DFT results

According to DFT-PBEsol, Ru3Ag (space group Cmmm) has an average volume per atom of 14 Å³/atom.
At the DFT-PBE level, SnGe2Se3 (space group Cm) (-0.8% biaxial strain in the (001) plane) shows an average volume per atom of 25 Å³/atom.
According to DFT-PBE, GeSiO4 (space group P2, #3) has an average volume per atom of 14 Å³/atom.
According to PET-MAD-S 1.6 (machine-learned potential), Pb2ZrSnO6 (space group P4mm, #99) (+1% equibiaxial strain in (110)) has an average volume per atom of 14 Å³/atom.
According to DFT-PBE, Nd2YCo6Pb3 (space group P6_3/mmc, #194) has an average volume per atom of 19 Å³/atom.
At the PET-OMat-S (machine-learned potential) level, Cu4Al3 (space group C2/m, #12) (+2% equibiaxial strain in (001)) shows an average volume per atom of 13 Å³/atom.
According to revPBE, ZrMoO5 (space group Pm, #6) (-0.5% equibiaxial strain in (010)) has an average volume per atom of 14 Å³/atom.
At the DFT (LDA) level, MoW3S8 (space group Imm2) (-2% biaxial strain in the (010) plane) shows an average volume per atom of 16 Å³/atom.
At the rev-vdW-DF2 level, HfSi5C5Sn (space group P3m1, #156) shows an average volume per atom of 13 Å³/atom.
At the DFT-PBEsol level, FeCoPdNi (space group Pmmm, #47) shows an average volume per atom of 12 Å³/atom.
Experiment gives Ba2LaRuO6 (P-1) at ambient pressure a volume of 15.59 Å³/atom (diffraction). At the DFT-PBE level, Ba2LaRuO6 (space group R-3, #148) (pressure: 2.5 GPa) shows an average volume per atom of 16 Å³/atom.
At the DFT-PBEsol level, BaPbZr2O6 (space group Amm2, #38) shows an average volume per atom of 15 Å³/atom.
At the PET-MAD-S 1.6 (machine-learned potential) level, YScIn2N4 (space group Cm, #8) (-2% equibiaxial strain in (100)) shows an average volume per atom of 12 Å³/atom.
According to r2SCAN+D3(BJ), Hf3ZrSe8 (space group P2/m, #10) has an average volume per atom of 25 Å³/atom.
According to MACE-MPA-0 (machine-learned potential), ZrWN2 (space group P-6, #174) (-1.5% equibiaxial strain in (10-10)) has an average volume per atom of 12 Å³/atom.
At the DFT (LDA) level, olivine LiFeAsO4 (space group Pnma) shows an average volume per atom of 11 Å³/atom.